Simulation summary

Compound	Symmetry	Case	lab value	Functional	Result
Hg2BaAs2	P-3m1	-	-	DFT (r2SCAN)	shear modulus 19 GPa; Young's modulus 51 GPa
Au2CsAs	Fd-3m	-	-	DFT (r2SCAN)	volume 42 Å³ per atom
NiDy2KO5	C2/m	-	-	r2SCAN+U	formation energy -2.8 eV per atom
As2SeS2	Cmc21	-	-	r2SCAN+rVV10	theoretical least direct gap 2.01 eV
WTaC2	R-3m	-	-	DFT (PBE)	density 14.90 g/cm³; energy above competing phases 209 meV/atom; cohesive energy 8.22 eV/atom; states at Fermi level 0.39 per eV per atom
willemite (Zn2SiO4)	-	-	-	DFT (r2SCAN)	electronic permittivity by r2SCAN 2.97
InPd9	Cmmm	-	-	DFT (PBE)	theoretical band gap 0.0 eV
Ni3Ca2O8	C2/m	-	-	r2SCAN+U	net magnetic moment 0.0 μB per atom
Y2SbAs	R-3m	ion: As, by: vacancy, directions: 1	-	a learned potential (on structures that it relaxed and DFT didn't)	migration barrier for As by vacancies along the easiest path, by a learned potential 3.14 eV
CoAgTl2F6	Fm-3m	-	-	r2SCAN+rVV10	theoretical band gap 1.7 eV
CrP2	Pnnm	-	-	r2SCAN+rVV10	largest atomic moment 2.18 μB; magnetisation 0.00 T; lead of parallel spins over the best other order -127 meV per magnetic atom
LaLi3P2	P-3m1	-	-	DFT (r2SCAN)	formation energy -1.2 eV per atom
BiSbS2Cl2	Pmc21	-	-	hybrid DFT (HSE06)	theoretical band gap 2.1 eV
HgSrCsSb	F-43m	-	-	r2SCAN+rVV10	formation energy -0.7 eV per atom
B19 TiPd	Pmma	-	TiPd (Pm-3m): volume = 16.08 Å³/atom (diffraction)	DFT (PBE)	volume 16 Å³ per atom
wurtzite MnO	P63mc	-	MnO (Fm-3m): ordered moment = 4.79 μB (for Mn)	r2SCAN+U	largest atomic moment 4.01 μB; magnetisation 0.00 T; lead of parallel spins over the best other order -138.6 meV per magnetic atom